## bare amorphous InGaZnO4, surface Zn atom (bonded to 3 O, and to C of the adsorbate; 0.9 Å below the adsorbate-free surface's top heavy atom) beside intact adsorbed GaEt3, coverage 0.86 per nm²
r2SCAN ΔSCF on r2SCAN+rVV10 geometries results
remark: its lab check passed, but had no case like this; one small patch, and a learned potential made the glass; partly dissociated, with a bond stretched by over 18%; its calibration, in a metal, may not carry over; at best metastable, as a reacted form is lower
Zn 2p3/2 core-level binding energy (CLBE, from the surface's pre-adsorption vacuum level, aligned to one measured peak): 1027.65 eV

## gas-phase dissociative electron attachment e⁻ + Ru(CO)4(CNMe) → Ru(CO)4 + CNMe⁻ (as loosely held pieces), CNMe: methyl isocyanide
PBE0-D3(BJ)//ωB97X-D3(BJ) results
remark: not checked against measurements
minimum energy thermochemically required for the reaction at 0 K: 2.03 eV

## 3C-SiC (F-43m), H on C's site, neutral, 1 unpaired electron, H relaxed off the site, 1e20 defects/cm³
PBEsol (partly with r2SCAN force constants) + T-matrix and Boltzmann transport results
remark: the same calculation in r2SCAN missed its lab check; leaves out scattering by the defect's spin or reorientation; from a small supercell, whose images affect the defect strongly
average inverse relaxation time for phonon-defect scattering at 2 THz (mass term only): 0.011 ns⁻¹
average inverse relaxation time for phonon-defect scattering at 3 THz (mass term only): 0.056 ns⁻¹
average inverse relaxation time for phonon-defect scattering at 4 THz (mass term only): 0.18 ns⁻¹
average inverse relaxation time for phonon-defect scattering at 6 THz (mass term only): 0.93 ns⁻¹
average inverse relaxation time for phonon-defect scattering at 8 THz (mass term only): 3.7 ns⁻¹
average inverse relaxation time for phonon-defect scattering at 12 THz (mass term only): 5.2 ns⁻¹

## reaction Co(tmeda)* → Co(CH3N(CH2)CH2CH2N(CH3)CH3)* + H* on Si-terminated CoSi2(111), tmeda: tetramethylethylenediamine
harmonic transition-state theory on r2SCAN+rVV10//rev-vdW-DF2 results
remark: the same calculation in rev-vdW-DF2 missed its lab check on barriers
log10 kf(200 °C) in s⁻¹: 3.1
log10 kf(300 °C) in s⁻¹: 4.9
log10 kf(400 °C) in s⁻¹: 6.3
log10 of the reverse reaction rate per site in s⁻¹ at unit coverages and 300 °C: 4.1

## Al₄Ca (#139), random distribution of Al on the Ca sublattice, 6.0 defects per 100 lattice sites, i.e. 30% of the Ca sublattice
r2SCAN on PBEsol geometries results
remark: the lattice partly rebuilt itself on relaxing; a cell changed shape, which a film might not allow
approximate relative contribution of calcium to the PDOS at EF: 21 %
approximate relative contribution of aluminum to the PDOS at EF: 79 %

## bare Mo(110) surface, reaction MoO2Cl2 → MoO2Cl* + Cl* at a full inhibitor layer of bis(dimethylamino)dimethylsilane (bound by SiMe2(NMe2)2 → SiC6H17N2* + ½ H2; 2.0 per nm²), surface cell area 1.54 nm², p = 10 Pa
transition-state theory on rev-vdW-DF2//r2SCAN+rVV10 results
remark: not checked against measurements; from a constrained structure, not a true saddle; the inhibitors move aside, over an unknown barrier; the top may be a constrained point on the way into the layer; with estimated vibrations
log10 of the reverse rate constant in s⁻¹ at 400 °C: -12.7
base-10 logarithm of the reactive sticking coefficient, 400 °C: 0.0

## amorphous Al2SiO5, reaction Si-O + NH3 → Si-NH2 + H-O of one molecule with one Si-O bond, at one 1.57 Å bond picked as typical, with the attacked Si bonded to 4 O, and the leaving O to 1 Si and 1 Al at an angle of 162° to the bond, with the molecule beside it, before it reacts
r2SCAN+rVV10 results
remark: a learned potential made the glass; other bonds change too
leaving-group distance d(Si–O_lg) at the attacked Si: 1.57 Å
interatomic distance from the attacked Si center to the N of the reacting molecule: 3.72 Å
N(molecule)–H(transferred) distance: 1.04 Å
separation between the departing oxygen and the hydrogen being transferred: 3.38 Å

## Ag₂Te₂O₇ (#74), a < c < b
r2SCAN results
lattice parameter along the a axis: 7.301 Å
unit-cell edge length b: 10.229 Å
c: 7.576 Å
measured: a = 7.266, b = 10.143, c = 7.602 Å (on the paper's own axes)

## Au adatom on a freestanding 2H-MoTe₂ monolayer
HSE06 results
remark: such values missed their lab check
ε(+1/0) − Ev: 0.30 eV
Ec − ε(+1/0): 1.26 eV
(+1/0) charge transition level relative to the vacuum level: -4.91 eV
ε(0/-1) − Ev: 1.29 eV
Ec − ε(0/-1): 0.28 eV
(0/-1) charge transition level relative to the vacuum level: -3.92 eV

## zinc-blende Si₀.₅Ge₀.₅, interstitial Ni (Niᵢ) diffusion, an ordered alloy, path: the lowest for long-range travel, charge 0
PBEsol results
remark: not checked against measurements
migration barrier Em: 0.30 eV
pressure derivative of the migration barrier, dE_m/dP: -3.4 Å³
dE_m/dε for in-plane biaxial strain, (001) plane (ε > 0 in tension, min. over orientations): 21 meV/%
biaxial strain sensitivity of the activation energy for migration, (001) plane, tension positive, signed maximum over orientations: 21 meV/%
lower limit over orientations of the slope of hopping barrier versus tensile strain, uniaxial loading along [110]: -5 meV/%
max. dE_m/dε over orientations (uniaxial stress ∥ [110], tensile ε > 0): 25 meV/%

## Si(100)-(2×1), with one H on each dimer atom, reaction Si-H* + Si3H8 → Si-SiH2(SiH3)* + SiH4, 1.18 nm² cell
ωB97M-V//r2SCAN+rVV10 results
remark: not checked against measurements
E(adsorbed products) − E(separated reactants): -0.53 eV
reaction energy from the separated reactants to the separated products: -0.37 eV
product desorption energy: 0.16 eV

## MoZn6 (Fm-3m)
rev-vdW-DF2 results
remark: not checked against measurements
harmonic formation enthalpy at 298 K: -0.025 eV/atom

## amorphous HfAl2O5, one He atom, at one cell's bottleneck, in a ring of 4 Al, 2 Hf and 6 O atoms, centred 1.55 Å from the nearest atom of the undisturbed glass, closest contact He to O 2.06 Å
r2SCAN on r2SCAN+rVV10 geometries results
remark: not checked against measurements; a learned potential made the glass
overall permeation barrier along the optimal minimum-energy path (MEP) through the glass, referenced to the isolated gas species: 1.21 eV
diffusion barrier (highest point on the lowest-barrier path through the glass, relative to the lowest-energy site): 0.77 eV

## gas-phase electron-impact dissociative ionization H₃PO₃ + e⁻ → H⁺ + HOPHO₂ + 2e⁻, parent molecule: phosphonic acid
PBE0-D3(BJ)//ωB97X-D3(BJ) results
remark: not checked against measurements
minimum energy thermochemically required for the reaction at 0 K: 18.28 eV

## anatase TiO₂(001) surface hydroxylated with 4.7 singly coordinated (terminal) OH per nm², reaction OH* + EtSH → SEt* + H2O (surface group's replacement), lateral cell area of 1.28 nm²
transition-state theory on r2SCAN+rVV10 results
remark: not checked against measurements; the barrier may be largely the molecule's release from another site; the products lie above the transition state
log10 of the number of barrier crossings per second per free site from the gas at 1 Torr, 100 °C: -0.5
log10 of the number of barrier crossings per second per free site from the gas at 1 Torr, 200 °C: -0.2
log10 of the number of barrier crossings per second per free site from the gas at 1 Torr, 300 °C: 0.0
log10 of the number of barrier crossings per second per free site from the gas at 1 Torr, 400 °C: 0.2
log10 of the surface reaction rate constant in s⁻¹, starting from the adsorbed state, at 100 °C: 3.4
log10 of the surface reaction rate constant in s⁻¹, starting from the adsorbed state, at 200 °C: 5.4

## amorphous SiO2 with 4.1 OH per nm², (ethylcyclopentadienyl)(pyrrolyl)ruthenium adsorbed on a full inhibitor layer of acetic acid (bound by AcOH + OH* → C2H3O2* + H2O; 3.4 per nm²), less one molecule per cell,, 1.45 nm² cell
transition-state theory on ωB97M-V//r2SCAN+rVV10 results
remark: not checked against measurements; one patch of a glass that a learned potential made; the slab has a lower form; with estimated vibrations
Arrhenius Ea for molecular desorption at 250 °C: 0.94 eV
log10(k_des/s⁻¹) for molecular desorption at 150 °C: 6.8
log10(k_des/s⁻¹) for molecular desorption at 250 °C: 8.9
log10(k_des/s⁻¹) for molecular desorption at 350 °C: 10.4

## a-InGaZnO (In:Ga:Zn = 4:2:3), O atom (neighbours In at 2.19 Å (which has 5 O), In at 2.20 Å (5 O), In at 2.27 Å (5 O), In at 2.35 Å (5 O); 2.73 Å from the defect) at an O vacancy holding one H (charge +1; as H on metal; the missing O was bonded to 1 In, 1 Ga and 1 Zn; nearest metals Ga at 2.0 Å, Zn at 2.0 Å, In at 2.2 Å, In at 3.2 Å and In at 3.3 Å)
HSE06 on r2SCAN geometries results
remark: such values missed their lab check; a learned potential made the glass; includes a lasting rearrangement of the glass
C_Q(¹⁷O): 2.53 MHz
EFG asymmetry parameter η: 0.64

## hydroxylated α-Al₂O₃(0001) termination with 15.3 μ-OH/nm², C atom (bonded to 3 H and In; one of 3 alike) of intact adsorbed InMe3, surface concentration Γ = 0.73 nm⁻²
r2SCAN on r2SCAN+rVV10 geometries results
ground-state QTAIM charge of C: -0.41 e
C Bader charge (core-hole state, incl. hole charge): -1.22 e
core-hole-induced increase in the adsorbate's Bader electron count (overestimates CT): 0.09
range (max − min) of C 1s shifts over like atoms in the initial-state approximation: 0.11 eV

## gas-phase ion-pair formation e⁻ + AlMeCl2 → AlMeCl⁺ + Cl⁻ + e⁻
ωB97M-V//ωB97X-D3(BJ) results
remark: not checked against measurements
minimum energy thermochemically required for the reaction at 0 K: 8.41 eV

## gaseous Ru(EtCp)Et, name: ethyl(ethylcyclopentadienyl)ruthenium
ωB97M-V//ωB97X-D3(BJ) results
Ru 4d character of the vertically ionized orbital: 72 %
C 2p character of the vertically ionized orbital: 24 %
RMS radius of the orbital vacated by vertical ionization: 1.5 Å

## V_Ge near the SiO₂/Si₀.₇₅Ge₀.₂₅(001) interface with Si₀.₇₅Ge₀.₂₅ coherently strained to Si, 2.1 Å into the Si0.75Ge0.25 from interface 1, at a site bonded to 1 Ge + 3 Si, Fermi level at the VBM of Si0.75Ge0.25, against Ge
r2SCAN results
remark: one site in one model; the defect moves or rebonds away from this site; includes a wider rearrangement of the stack; not checked against measurements
ΔEf, charge state 0: 1.93 eV

## splitting of a free AgCl(CO) molecule into neutral Ag(CO) and Cl fragments
CCSD(T)//ωB97X-D3(BJ) results
remark: not checked against measurements
dissociation energy at 0 K: 4.23 eV

## F-43m GaAs with [Se_As] = 1.4×10²¹ cm⁻³ (6.25% of As sites), periodic dopants in charge state q = 0, undoped lattice parameters from r2SCAN, w/o SOC
r2SCAN results
remark: not checked against measurements
energy shift of the top of the valence band on doping, with the cores of the host atoms lined up: -0.137 eV
retained spectral weight at the valence band maximum (VBM): 97 %
Se share of the VB edge: 3.4 %
energy shift of the bottom of the conduction band on doping, with the cores of the host atoms lined up: -0.173 eV
Bloch spectral weight of the CB edge: 97 %
Se share of the CB edge: 3.3 %

## beta-Si₃N₄ (#176), P_Si defect, +1 charge state, excluding phonon scattering by free carriers, isotropic average
PBEsol (partly with r2SCAN force constants) + T-matrix and Boltzmann transport results
remark: the same calculation in r2SCAN missed its lab check on dopants that give free carriers; the defect's scattering is probably a little low; this method makes the pure crystal's conductivity far too high; a defect's relative effect may be much too large
concentration of defects at which the phonon thermal conductivity at 300 K falls by 10%: 1.3e+20 per cm³

## gas-phase reaction CuCp(CO) → CuCp + CO
a collision-limit estimate on PBE0-D3(BJ) results
remark: not checked against measurements
upper bound on log10(k∞/s⁻¹) at 200 °C: -4.6
upper bound on log10(k∞/s⁻¹) at 300 °C: -0.7
upper bound on log10(k∞/s⁻¹) at 400 °C: 2.1

## Hf₀.₅Zr₀.₅O₂ (Pca2₁), (011) layer biaxially strained by -2%, one Hf₁₆Zr₁₆O₆₄ quasirandom cell, no configurational averaging
r2SCAN results
remark: not checked against measurements
average low-frequency dielectric constant at constant strain: 22.5
out-of-plane static relative permittivity of the film, strain-clamped: 24.5
mean optical dielectric constant: 4.89
static dielectric constant for E ∥ a (long axis), clamped cell: 19.2
constant-strain static dielectric constant, b-axis component: 24.7
εc at fixed strain (static, polar axis): 23.5

## Br loss from adsorbed Mo(NH₃)Br₄ to give Mo(NH₃)Br₃* and Br* on β-Mo₂N(001) with Mo/N termination
harmonic transition-state theory on r2SCAN+rVV10//rev-vdW-DF2 results
remark: the same calculation in rev-vdW-DF2 missed its lab check on barriers; may include the slab's own magnetism; further bonds break past the saddle
log10 kf(200 °C) in s⁻¹: 9.1
log10 kf(300 °C) in s⁻¹: 9.7
log10 kf(400 °C) in s⁻¹: 10.1
log10 of the reverse reaction rate per site in s⁻¹ at unit coverages and 300 °C: 8.3

## Co(0001) whose terrace holds 4.8 I atoms per nm², etch step *CoI + *I → CoI2(g) (the Co is an adatom, and takes I from the terrace), A = 0.84 nm² per surface cell
RPBE//r2SCAN+rVV10 results
remark: not checked against measurements; other bonds change too; the open-shell product is less sure
desorption energy (E_des) of the gas-phase product: 1.50 eV
energy to desorb the gaseous product from its lowest-energy adsorbed form found: 1.59 eV

## wurtzite AlN doped with 16.7% La on the cation sites, (0001)-oriented film at +1% biaxial strain, single Al₄₀La₈N₄₈ special quasirandom structure, monodomain
r2SCAN results
remark: not checked against measurements
elastic constant C11: 275 GPa
elastic constant C12: 118 GPa
elastic constant C13: 100 GPa
elastic constant C33: 293 GPa
elastic constant C44: 83 GPa

## NbAs (#109), substrate-free layer, 0.69 nm thick, parallel to the (100) plane, 4 atomic layers thick, [001] transport direction, T = 300 K
PBEsol + non-self-consistent spin-orbit coupling on rescaled r2SCAN geometries results
remark: not checked against measurements; a slightly lower magnetic state may exist
G_ball/W (ΔEF = -0.2 eV): 0.820 G₀/nm
G_ball/W (ΔEF = -0.1 eV): 1.35 G₀/nm
G_ball/W (ΔEF = +0.1 eV): 2.30 G₀/nm
G_ball/W (ΔEF = +0.2 eV): 2.48 G₀/nm

## a-InGaZnO (In:Ga:Zn = 3:1:2), O atom (bonded to 2 In and 2 Zn; 2.85 Å from the defect) at interstitial H (charge -1; as H on metal; nearest metals Zn at 1.7 Å, In at 1.9 Å, In at 2.8 Å, Zn at 3.0 Å and Zn at 3.2 Å)
HSE06 on r2SCAN geometries results
remark: such values missed their lab check; a learned potential made the glass; usually not the lowest form at this charge; includes a lasting rearrangement of the glass
C_Q(¹⁷O): 4.61 MHz

## clean (110)-oriented NiAl surface, C atom (bonded to 3 H and N; one of 8 alike) of intact adsorbed Zr(NMe2)4, surface concentration Γ = 1.08 nm⁻²
r2SCAN ΔSCF on r2SCAN+rVV10 geometries results
remark: not checked against measurements
C 1s binding energy shift relative to C bonded to 3 H and N in gas-phase Zr(NMe2)4, with the work function of the adsorbate-free surface added: -0.80 eV
initial-state part of the C 1s shift (relative to C bonded to 3 H and N in gaseous Zr(NMe2)4, after adding the adsorbate-free surface's work function): 1.12 eV
final-state (screening) part of the C 1s shift (relative to C bonded to 3 H and N in gaseous Zr(NMe2)4, after adding the adsorbate-free surface's work function): -1.92 eV